According to r²SCAN+rVV10, Sc₄InBN₆ (No. 156) has a mean atomic volume of 13 A^3/atom. According to DFT (PBEsol), Hg4As (R-3m) has a mean atomic volume of 22 A^3/atom. At the rigid-ion Morse (force field) level, GeSiO4 (P63) (remark: doubtful) shows a mean atomic volume of 19 A^3/atom. At the SevenNet-0 (machine-learned potential) level, quartz-type BPO4 (P3121) shows a mean atomic volume of 10 A^3/atom. Experimentally, BPO4 (P3121) has a volume of 9.48 Å³/atom (diffraction). According to DFT (PBE), rock-salt ZrN (Fm-3m) (at 7.5 GPa) has a mean atomic volume of 12 A^3/atom. In experiments on ZrN (Fm-3m) at ambient pressure, the volume is 11.99 Å³/atom (diffraction). According to GFN1-xTB (tight binding), Si₂CGe (No. 156) ((0001) plane strained biaxially by +1%) has a mean atomic volume of 18 A^3/atom. According to r2SCAN meta-GGA, LaRu₂As₂ (No. 139) has a mean atomic volume of 19 A^3/atom. According to PET-OMat-S (machine-learned potential), Mo₆PbSe₄S₄ (No. 2) ((001) plane strained biaxially by -0.5%) has a mean atomic volume of 21 A^3/atom. At the SevenNet-l3i5 (machine-learned potential) level, CoCu₅Sn₆ (No. 148) ((0001) plane strained biaxially by -1.5%) shows a mean atomic volume of 19 A^3/atom. At the PET-MAD-S 1.6 (machine-learned potential) level, Li3Al2 (R-3m) (+3% biaxial strain in the (0001) plane) shows a mean atomic volume of 17 A^3/atom. According to PET-OMat-S (machine-learned potential), MnCoNi2 (Pmmm) has a mean atomic volume of 11 A^3/atom. At the r2SCAN meta-GGA level, Ca₄SnBi (No. 99) shows a mean atomic volume of 33 A^3/atom.